Simulation summary

| crystal | space group | functional | result | expt. |
|---|---|---|---|---|
| Zr3TiO8 | P4/mmm | r²SCAN | cell volume per atom 10.6 Å³ per atom | - |
| O<sub>2</sub>SSc<sub>2</sub> | I4/mmm | rSCAN | computed min. direct gap 2.756 eV | - |
| GaO<sub>4</sub>P | I-4 | PBE | D<sub>calc</sub> 2.921 g cm⁻³; mean nearest-neighbour distance 1.597 Å; a 4.999 Å; lattice parameter c 7.492 Å; average distance from the Ga site to its 4 nearest neighbors 1.844 Å | GaO4P (trigonal, P3121): density = 3.567 g/cm³ |
| lithium gold germanide Li<sub>2</sub>AuGe | F-43m | PBEsol | D<sub>calc</sub> 8.008 g cm⁻³; mean nearest-neighbour distance 2.673 Å; a 6.172 Å; average distance from the Ge site to its 8 nearest neighbors 2.673 Å | a = 6.17 Å (diffraction) |